Simulation summary

DFT-PBEsol gives InTe (I4/mcm) a lattice constant a of 8.305 Å and a lattice constant c of 7.079 Å. In experiments on it, a = 8.437, c = 7.139 Å (TlSe type, tetragonal).
DFT-r2SCAN predicts that tetragonal RhPb2 (I4/mcm) has a volume of 22.2 Å³/atom. When it is measured, the volume is 21.64 Å³/atom (diffraction).
PBEsol+DMFT gives cubic Mn3Pt (Pm-3m) a largest lasting moment of a d shell in the paramagnet of 1.377 μB, a largest instantaneous moment of a d shell of 2.456 μB and a mass enhancement of the quasiparticles of 3.015.
r2SCAN+rVV10 gives tetragonal CuAl4 (I4/mmm) (remark: doubtful: the k-mesh, or the interpolation on it, may be too coarse) a density of states within about 0.4 eV of the Fermi level of 0.296 states/eV per atom.
DFT-HSE06 predicts that the (10-10) surface of Ti3AsSe3 (P63/m) (8.5 Å film) has a calculated band gap of 0.00 eV.
DFT-PBEsol gives the point defect Ir_Pt (site 2 of 3) in monoclinic Pt3Si (on 1 of 24 sublattice sites) a substitution energy of 0.47 eV.
SevenNet-l3i5 (machine-learned potential) predicts that a neutral Na-on-Zr antisite in NaCuZr2F11 (P-1) (30-atom cell, from the pure elements) has a defect formation energy of 12.50 eV.
DFT-PBEsol predicts that orthorhombic Ti2N2O (Cmc2_1) has a calculated band gap of 2.12 eV.
optPBE-vdW predicts that orthorhombic Re3Fe3AlGa (Fmmm) (remark: doubtful: it includes the strain energy of another functional's geometry) has an energy of formation of 0.07 eV/atom.
r2SCAN+D3(BJ)-ATM predicts that the point defect V_Sb⁰ (site 1 of 7) in rhombohedral In2Ga5Sb7 (R3m) (42-atom cell, chemical potentials of the pure elements) (remark: doubtful: it includes the strain energy of another functional's geometry) has a defect formation energy of 3.39 eV.
DFT (LDA) predicts that the point defect Mo_Ga in zinc-blende GaAs (on 1 of 16 sublattice sites) (remark: doubtful: it includes the strain energy of another functional's geometry) has a substitution energy of 3.12 eV.
PET-OMat-S+D3(BJ) (machine-learned potential) gives monoclinic InGa2Te3 (Cm) a bulk modulus of 23 GPa.